Q: What does PBEsol give for rutile FeF2 [P42/mnm]?
A: The total magnetic moment per atom is 0.00 μB/atom.
Experimentally, FeF2 (amorphous) has a saturation moment per atom of 1.3 μB (film, approximate; saturated at high field, below 21 K, magnetization).

Q: What does PBEsol give for TiPdZn2 [Fm-3m] (+0.8% uniaxial strain along [110])?
A: The volume is 14.1 Å³/atom.

Q: What does MACE-MPA-0 (machine-learned potential) give for CuCdZnO3 [Imm2] (remark: doubtful: it relaxed to a cell whose proportions differ from the given one's by over 8%; without LO-TO splitting)?
A: The highest Γ-point phonon frequency is 430 cm-1.

Q: What does SevenNet-0 (machine-learned potential) give for tetragonal Ta4RuCo [P4/mmm, tetragonal]?
A: The incompressibility is 176 GPa.

Q: What does rVV10 give for hexagonal GaTlSSe [P-6m2, hexagonal] (under uniaxial strain of +2% in the [11-20] direction)?
A: The E_strained − E_unstrained is 1.851 meV atom⁻¹ and the uniaxial normal stress (compression negative) is 0.957 GPa.

Task: estimate the PBEsol result for Ti3V2CN4 [R3m].
Answer: formation energy from the elements -1.50 eV per atom

Q: What does PBE+D3 give for tetragonal InHgO2 [P4mm, tetragonal] (remark: doubtful)?
A: The average band velocity magnitude at E_F is 4.499 10⁵ m/s.

Q: What does PBEsol give for CsCl-type rubidium iodide [Pm-3m, cubic]?
A: The mean high-frequency relative permittivity is 3.372, the zero-frequency electronic refractive index (directional average) is 1.836 and the optical anisotropy Δn (n_e − n_o) is 0.000.
Measurements on RbI (Fm-3m) find an electronic permittivity of 2.6 (square of refractive index) and a refractive index of 1.61 (at 10600 nm).

Task: estimate the PBE+D3(BJ) result for rhombohedral indium(II) telluride [R3m, rhombohedral].
Answer: volume 35.2 Å³/atom
In experiments on InTe (Fm-3m), the volume is 29.22 Å³/atom (diffraction).

Q: What does SevenNet-0 (machine-learned potential) give for rhombohedral Zn2RbBO3Cl2 [R32, rhombohedral]?
A: The arithmetic mean of the Voigt and Reuss shear moduli is 10.47 GPa, the isotropic Young's modulus in the Voigt–Reuss–Hill (VRH) scheme is 27.50 GPa, the stiffness matrix element C11 is 77.53 GPa, the stiffness matrix element C12 is 33.46 GPa, the stiffness matrix element C13 is 15.04 GPa and the stiffness matrix element C33 is 15.93 GPa.

Q: What does PET-OMAD-S+D3(BJ) (machine-learned potential) give for trigonal InBNP [P3m1, trigonal]?
A: The volume is 14.8 Å³/atom.

Task: estimate the PBEsol result for TiCoCu2 [P4mm].
Answer: minimum optical phonon frequency ω_min at the Γ point (imaginary modes negative) 157.3 cm-1